Simulation summary

Q: What does PBE with independent particles and HSE06's gap, at 589 nm give for HfTi2N3Br3 [Pmmn] (gap: HSE06, wavelength: 589, thickness: 500)?
A: The real part of the complex refractive index at 589 nm is 2.68 and the optical anisotropy Δn (589 nm) is 0.549.

Q: What does HSEsol give for Cs2Hg6S7 [P4_2nm, No. 102]?
A: The ΔH_f is -0.54 eV/atom.

Q: What does r2SCAN+rVV10 give for LiGaP2S6 [P-31c]?
A: The ΔH_f is -0.61 eV/atom.

Q: What does the RPA on formation and cohesion (on PBEsol's orbitals) give for TiPd2Al3 [P4/mmm, No. 123]?
A: The RPA atomization energy per atom is 4.25 eV/atom.

Q: What does an optimally tuned hybrid with spin-orbit coupling give for CsH3 [R3m, No. 160]?
A: The calculated energy band gap is 5.73 eV.

Q: What does DFT-r2SCAN give for TmPdZn [Pnma, No. 62]?
A: The mass density is 10.10 g/cm³ and the electronic density of states at the Fermi level N(E_F) is 0.41 per eV per atom.

Q: What does DFT-PBE give for GaPO4 (gallium phosphate) [Pc, No. 7]?
A: The mass density is 2.96 g/cm³, the ΔE vs. competing phases is -87 meV/atom and the atomisation energy per atom is 5.20 eV/atom.
Experiment gives GaPO4 (α-quartz homeotype, P3121) a density of 3.57 g/cm³ (single crystal, 298 K).

Task: estimate the DFT-r2SCAN result for ScHfNiC3 [P4/nmm, No. 129].
Answer: V/N 10.9 A^3/atom

Task: estimate the a test of r2SCAN+U's magnetic order (no splitting calculated) result for CsSr2Cr2F11 [I4/mmm].
Answer: HSE06 mean altermagnetic band splitting 0.000 eV

Q: What does DFT-PBE give for Hf(CN2)2 [P42/mnm]?
A: The calculated energy band gap is 2.13 eV.

Task: estimate the DFT-r2SCAN result for VNi6Be [P4/mmm, No. 123].
Answer: largest local moment 0.35 μB, magnetic polarization J 0.09 T and modulus of the electron spin polarization P(E_F) 75 %

Task: estimate the DFT-r2SCAN result for Zr2Cd4O [R-3m, No. 166].
Answer: V/N 18.8 A^3/atom

Q: What does DFT-r2SCAN give for Cs2ThI3Cl3 [R3m]?
A: The V/N is 44.3 A^3/atom.

Q: What does DFT-r2SCAN give for TlCl2 [P4_2/mnm, No. 136]?
A: The V/N is 30.7 A^3/atom.

Q: What does r2SCAN+rVV10 give for Fe2VS4 [Fdd2]?
A: The largest local moment is 3.45 μB, the magnetic polarization J is 0.00 T, the modulus of the electron spin polarization P(E_F) is 0.0 % and the min(E_non-FM) − E_FM is -171.4 meV per magnetic atom.

Q: What does DFT-r2SCAN give for NaMnO2 [C2/c]?
A: The ΔH_f is -2.04 eV/atom.

Task: estimate the DFT-r2SCAN result for TaV2C2 [P63/mmc].
Answer: V/N 11.1 A^3/atom

Q: What does PET-MAD corrected by r2SCAN, by classical dynamics at 300 K give for berlinite (aluminum phosphate) [P3_121, No. 152]?
A: The linear thermal expansivity at 300 K by molecular dynamics using an interatomic potential corrected by density functional theory is 16.0 ppm/°C.

Q: What does DFT-r2SCAN give for Li2CN2 (lithium cyanamide) [I4/mmm, No. 139]?
A: The mass density is 1.54 g/cm³, the ΔE vs. competing phases is -366 meV/atom and the atomisation energy per atom is 4.83 eV/atom.
Experimentally, it has a density of 1.51 g/cm³ (tetragonal).

Q: What does DFT-PBE give for FeAsO4 (ferric arsenate) [P3_121, No. 152]?
A: The largest local moment is 3.56 μB, the magnetic polarization J is 0.00 T and the min(E_non-FM) − E_FM is -47 meV per magnetic atom.
Measurements on FeAsO4 (P21/c) find an ordered moment of 4.01 μB (for Fe, 4.2 K, time-of-flight neutron powder diffraction).

Task: estimate the r2SCAN+rVV10 result for CsRbPa2S6 [P4/mmm, No. 123].
Answer: mass density 5.00 g/cm³, ΔE vs. competing phases 0 meV/atom and atomisation energy per atom 5.20 eV/atom

Q: What does DFT-r2SCAN give for WMoCr2Rh6 [P2_1/m, No. 11]?
A: The ΔH_f is -0.18 eV/atom.

Task: estimate the DFT-r2SCAN result for EuPtCd2 [Cmcm, No. 63].
Answer: mass density 10.34 g/cm³, ΔE vs. competing phases -22 meV/atom, atomisation energy per atom 3.16 eV/atom and electronic density of states at the Fermi level N(E_F) 0.65 per eV per atom

Q: What does r2SCAN+rVV10 give for Na2GdBiTe4 [Cccm, No. 66]?
A: The V/N is 31.6 A^3/atom.